Calculated properties

In the lab, HfPo (P63/mmc) shows a volume of 23.95 Å³/atom (diffraction). With HSE06, we obtain for HfPo (space group P63/mmc) a mean atomic volume of 25.5 Å³ per atom. With LDA, we obtain for Pb4SnSTe4 (space group No. 139) (uniaxially strained by -2.4% along [001]) a calculated band-gap energy of 0.20 eV. Calculations on Ga6AlN2As5 (space group No. 8) (cell parameters taken from Ga6AlN2P5) with HSE06 yield a calculated band-gap energy of 1.13 eV. With HSE06, we obtain for the Ta-Fe-Ni compound Ta3FeNi (space group No. 67) a calculated band-gap energy of 0.00 eV. With r2SCAN, we obtain for the Nb-Ir-Cu-Al compound NbIrCuAl (space group No. 215) a density of 10.44 g/cm^3, an average distance from each atom to its closest neighbor of 2.529 Å and a lattice parameter a of 6.205 Å. Calculations on ruthenium cobalt silicide (RuCoSi) (space group No. 129) (under biaxial strain of +1.5% in the (001) plane) with PBEsol yield a near-Fermi-level density of states (DOS, window half-width ≈ 0.2 eV) of 1.181 states/eV per atom, a spin polarization near E_F of 6.30 %, a largest local magnetic moment (spin contribution) of 0.408 μ_B, an E_strained − E_unstrained of 6.065 meV/atom and a mean biaxial stress (tension positive) of 5.394 GPa. With r2SCAN, we obtain for Ba2In6Cd (space group P-3m1) a formation energy per atom of -0.46 eV/atom. Calculations on In5Al2P5As2 (space group No. 44) with PBEsol yield a formation energy per atom of -0.28 eV/atom. Calculations on Zn2HgN6F6 (space group No. 12) with r²SCAN+rVV10 yield a mean atomic volume of 14.5 Å³ per atom. With SG4, we obtain for PbSi4O9 (space group No. 5) (remark: doubtful) an orientationally averaged effective hole mass (harmonic average) of 2.510 m_0. With PBEsol+DMFT, we obtain for magnesium cobalt oxide (MgCoO2) (space group No. 47) a calculated band-gap energy of 4.12 eV. With N12, we obtain for the Ta-Ti-Cr-Mo compound TaTi2Cr4Mo (space group No. 47) a near-Fermi-level density of states (DOS, window half-width ≈ 0.2 eV) of 1.143 states/eV per atom. Experiment gives unstrained InSb (F-43m) a volume of 33.98 Å³/atom (diffraction). Calculations on indium(III) antimonide (InSb) (space group No. 63) (under biaxial strain of +1% in the (100) plane) with r2SCAN yield a mean atomic volume of 29.2 Å³ per atom. Calculations on strontium copper oxide (SrCu2O4) (space group No. 88) with r2SCAN yield a mean atomic volume of 12.1 Å³ per atom. Calculations on Co3Ru4Cu5 (space group P3m1) with PBEsol yield a mean atomic volume of 12.0 Å³ per atom. Calculations on zirconium titanium bismuth antimonide (Zr2Ti2BiSb) (space group No. 107) with r2SCAN yield a lowest optical phonon frequency at Γ (imaginary shown as negative) of 71.94 cm⁻¹.